{"formula": "Mn1 S4 Y2", "sg": "Cmc21", "xc": "DFT-HSE06", "calculated bandgap [eV]": 2.01}
{"formula": "Heusler Ni2NbGa", "sg": "Fm-3m", "xc": "RPA on RPBE's orbitals, for r²SCAN's lowest face", "γ_RPA [J m-2]": 2.20}
{"formula": "Al8 Cu1 O32 W7", "sg": "C2", "xc": "r²SCAN+U", "formation enthalpy [eV atom⁻¹]": -2.59}
{"formula": "ordered Zr0.4Ti0.6SnO3", "sg": "Pmm2", "xc": "DFT-r2SCAN", "formation enthalpy [eV atom⁻¹]": -2.51}
{"formula": "In1 Se3 Si1", "sg": "R-3", "xc": "DFT-HSE06", "calculated bandgap [eV]": 1.68}
{"formula": "Ba2 Nb1 S4", "sg": "I4/mmm", "xc": "DFT-r2SCAN", "net magnetic moment μ [Bohr magnetons per atom]": 0.00}
{"formula": "In5 Mg7", "sg": "P4/mmm", "xc": "DFT-r2SCAN", "shear modulus of elasticity [GPa]": 20, "elastic modulus (E) [GPa]": 52}
{"formula": "Fe5 Pt3", "sg": "Cmmm", "xc": "DFT-r2SCAN", "maximum on-site magnetic moment [μB]": 3.22, "saturation magnetisation μ_0M_s [T]": 1.77, "unsigned degree of spin polarisation at EF [%]": 54, "energy of the lowest non-ferromagnetic order relative to the ferromagnetic state [meV per magnetic atom]": 91}
{"formula": "Al1 As1 Se1 Zn1", "sg": "R3m", "xc": "r²SCAN+rVV10", "Wulff shape flatness": 1, "area-weighted mean surface energy from the Wulff construction [J m-2]": 0.78, "equilibrium crystal shape (ECS) sphericity Ψ": 0.90}
{"formula": "In1 O6 Sr2 Ta1", "sg": "I4/m", "observed": "In1 O6 Sr2 Ta1 (P21/c): band gap 3.84 eV (powder, diffuse reflectance)", "xc": "DFT-HSE06", "calculated Eg (direct) [eV]": 5.92}
{"formula": "La4 Mg3 Rh2", "sg": "P2/m", "xc": "DFT-r2SCAN", "D_calc [g cm⁻³]": 5.52, "decomposition energy (negative if stable) [meV/atom]": 16, "energy of cohesion [eV atom⁻¹]": 3.97, "DOS at EF [per eV per atom]": 0.63}
{"formula": "ThNi2", "sg": "P6/mmm", "xc": "r²SCAN, from the Fermi surface", "mean intraband plasma frequency [eV]": 4.62}